DFT results

Within r²SCAN+rVV10, PdTiS2 (Pnma) is found to have a ΔEf of -1.08 eV per atom.
Within r²SCAN+rVV10, TiTa2O7 (Pnna, no. 52) is found to have a magnetization M of 0.00 μB per atom.
CsPbSn (I-42m, no. 121) was studied in HSE06, where its calculated Eg equals 0.61 eV.
Within r²SCAN, Fe2CoBe7Al2 (R-3m, no. 166) is found to have a magnetization M of 0.33 μB per atom.
BaClF5 (I4/mcm, no. 140) was studied in r²SCAN, where its magnetization M equals 0.00 μB per atom.
Co2Ga3 (P-3m1, no. 164) was studied in r²SCAN (remark: the magnetic order is undecided), where its magnetization M equals 0.26 μB per atom.
When Ge2As2Te5 (P-3m1) is measured, the density is 6.3 g/cm³ (trigonal, X-ray density). Within r²SCAN+D4, Ge2As2Te5 (P-3m1, no. 164) is found to have a crystallographic density Dx of 6.02 g/cm³ and a formation energy ΔEcp relative to the most competing phases of 17 meV per atom.
the CaNbO3(100) surface (Pnma, no. 62) was studied in PBEsol, where its work function equals 3.08 eV.
Cu2NiCl6 (C2/m, no. 12) was studied in r²SCAN+U, where its ΔEf equals -0.81 eV per atom.
Within r²SCAN+rVV10, Rb10MnGa9O20(OH)4 (P1, no. 1) is found to have a crystallographic density Dx of 4.36 g/cm³, a formation energy ΔEcp relative to the most competing phases of 27 meV per atom and a cohesive energy per atom of 4.31 eV per atom.
HgZnF4 (I4_1/a, no. 88) was studied in HSE06, where its calculated Eg equals 4.02 eV.
Hf2GeO2 (I4/mmm, no. 139) was studied in r²SCAN, where its mean atomic volume equals 14.3 Å^3/atom.
In experiments on Mn2AlB2 (Cmmm), the band gap is 0 eV (metallic, no gap). Within r²SCAN+DMFT at 600 K with J = 1.15 eV and a fixed double counting, paramagnetic, MAB phase Mn2AlB2 (j: 1.15, double counting: fixed, bands: r2scan, kelvin: 600) is found to have a gap in the paramagnetic DMFT spectral function of 0.0 eV, a DMFT long-time local moment along one axis in the paramagnetic state, maximum over sites of 1.46 Bohr magnetons and a max. local √⟨m_z²⟩ (DMFT) of 2.45 Bohr magnetons.
Within r²SCAN, the Cs12P4O3Se5S8(11-1) surface (P1, no. 1) is found to have an E_surf of 0.16 J m⁻².
Within r²SCAN+U, NaCo(CO3)2 (R-3, no. 148) is found to have a V_avg (vs. Li, lower cutoff 1.5 V) of 2.97 V, a lithium storage capacity with a lower cutoff voltage of 1.5 V of 398 mAh/g, a relative volume change upon reaction with lithium down to 1.5 V of 38 % and a proportion of total capacity available from complete Co reduction of 100 %.
Within r²SCAN, rock salt-derived Mg2NbN3 (C2/m, no. 12) is found to have a ΔEf of -1.22 eV per atom.
When Bi2O3 (P21/c) is measured, the formation enthalpy is -573.9 kJ/mol. Within r²SCAN, beta-Bi2O3 is found to have a ΔEf of -1.27 eV per atom.
Within LAK, ZnSi3P2 (I-4, no. 82) is found to have a ΔEf of -0.28 eV per atom.
The (0001) surface of MgMn2Zn (P3m1) was studied in r²SCAN, where its E_surf equals 1.17 J m⁻².
Ti2TaO6 (C2/m, no. 12) was studied in r²SCAN+U, by a search for non-collinear orders, where its net moment μ_net with unconstrained spin directions equals 0.00 μB per formula unit.
Within r²SCAN, GdIn2O4 (R-3m, no. 166) (remark: the magnetic order is undecided) is found to have a maximum magnetic moment on an individual atom of 6.87 Bohr magnetons, a magnetisation μ0M of 0.00 T, an absolute value of the spin polarization at EF of 0.00 % and an energetic preference for ferromagnetism over the lowest-lying alternative ordering of -4 meV per magnetic atom.
Sr2Ge (Fm-3m) was studied in r²SCAN, where its incompressibility equals 30 GPa.
Within r²SCAN+U, Ga2Cr2VO8 (C2/m, no. 12) is found to have a mean atomic volume of 11.0 Å^3/atom.
Mn2MoTc2F15 (Cc) was studied in r²SCAN+U, where its ΔEf equals -2.68 eV per atom.
Within r²SCAN+rVV10, the SrCaAu2As2(11-22) surface (P-62m, no. 189) is found to have an E_surf of 0.83 J m⁻².
Within HSE06, NaAlO2 (I-42d, no. 122) is found to have a calculated smallest valence-to-conduction band separation at the same k-point of 6.16 eV.
When FeTe2 (frohbergite, Pnnm) is measured, the density is 8.094 g/cm³ (X-ray). FeTe2 (P-3m1, no. 164) was studied in rev-vdW-DF2, where its crystallographic density Dx equals 7.44 g/cm³, its formation energy ΔEcp relative to the most competing phases equals 120 meV per atom and its DOS(EF) equals 0.75 per eV per atom.
FeGaO3 (C2/m, no. 12) was studied in r²SCAN+U, where its mean atomic volume equals 10.8 Å^3/atom.
Within r²SCAN+U+rVV10, PbMnZrO5 (R-3, no. 148) is found to have a calculated smallest valence-to-conduction band separation at the same k-point of 1.62 eV.
LuNiO2 (C2/m, no. 12) (u: 5.9, double counting: following, bands: pbesol, kelvin: 600) was studied in PBEsol+DMFT at 600 K with U = 5.9 eV, paramagnetic, where its gap in the paramagnetic DMFT spectral function equals 1.2 eV, its DMFT long-time local moment along one axis in the paramagnetic state, maximum over sites equals 1.03 Bohr magnetons and its max. local √⟨m_z²⟩ (DMFT) equals 1.19 Bohr magnetons.
Within LDA, Ti5Sn (P-3m1, no. 164) is found to have a calculated Eg of 0.00 eV.
Li7Ti2S6 (R-3, no. 148) was studied in r²SCAN, where its incompressibility equals 57 GPa.